Simulation summary

Calculations on Co2AgAl (space group P4/mmm) with PBEsol+SOC yield a theoretical band-gap energy of 0.0 eV.
Calculations on SnPbBiSbO4Cl2 (space group Cm, no. 8) (periodic 2/2 multilayer) with PBEsol yield a theoretical band-gap energy of 1.4 eV.
Calculations on SbNbO4 (space group Cmc2_1, no. 36) with r2SCAN+rVV10 yield a theoretical band-gap energy of 2.4 eV. Measurements on SbNbO4 (Pna21) find a band gap of 3.1 eV (powder, diffuse reflectance).
With LDA, we obtain for UOTe (space group P4/nmm, no. 129) (remark: doubtful) a theoretical band-gap energy of 0.0 eV. In experiments on UOTe (P4/nmm), the band gap is 0 eV (a metal, no gap).
With HSE06, we obtain for Mg2YGe2 (space group I4/mmm, no. 139) a theoretical band-gap energy of 0.0 eV.
With HSE06, we obtain for Sr3Pb3N2Bi2 (space group P-3m1, no. 164) (periodic 2/2 multilayer) (remark: doubtful: the gap is so narrow that the bands may be crossed or inverted) a theoretical band-gap energy of 0.1 eV.
Calculations on Ba4Pt2AuZn (space group P-6m2) with r2SCAN yield a theoretical band-gap energy of 0.0 eV.
Calculations on Nb3Ti2Mo2 (space group R-3m, no. 166) with HISS yield a theoretical band-gap energy of 0.0 eV.
With HSE06, we obtain for Cu2InAlS2Te2 (space group P1, no. 1) a theoretical band-gap energy of 1.6 eV.
With HSE06, we obtain for KNaCu2TeSe (space group P-3m1, no. 164) (periodic 2/2 multilayer) a theoretical band-gap energy of 0.9 eV.
With AM05+SOC, we obtain for FeNi4 (space group I4/m, no. 87) a theoretical band-gap energy of 0.0 eV.
With WC, we obtain for NbWIr6 (space group P-3m1, no. 164) (periodic 2/2 multilayer) a theoretical band-gap energy of 0.0 eV.